downeyite (selenium(IV) oxide)
functional: r2SCAN+D3(BJ)
volume: 14.5 Å³ per atom
experiment: volume 14.58 Å³/atom (139 K, diffraction)

TiW in Cmmm
functional: GGA-PBEsol
density of states within about 0.4 eV of the Fermi level: 1.240 states/eV per atom
energy relative to the Fd-3m order: 15.61 meV/atom

Pb2Ga2O5 in Immm
functional: evGW0@PBEsol
computed band gap: 3.51 eV

La2ScLuO6 in Pm
functional: GGA-PBEsol
formation energy: -3.52 eV per atom